Calculated properties

BLYP gives Yb2Ti2O7 (Fd-3m) a local spin moment on Yb of 0.77 μ_B. As measured, it has an ordered moment of 0.87 μB (for Yb, neutron powder diffraction). MS2 predicts that YbAgGe (P-62m) has a local spin moment on Yb of 0.43 μ_B. When it is measured, the ordered moment is 1.62 μB (for Yb, neutron diffraction). HSE06+D3 predicts that NaYbS$_{2}$ (R$\bar{3}$m, No. 166) has a local spin moment on Yb of 0.97 μ_B. optB88-vdW gives KYbSiS$_{4}$ (P2$_{1}$, No. 4) a local spin moment on Yb of 0.55 μ_B.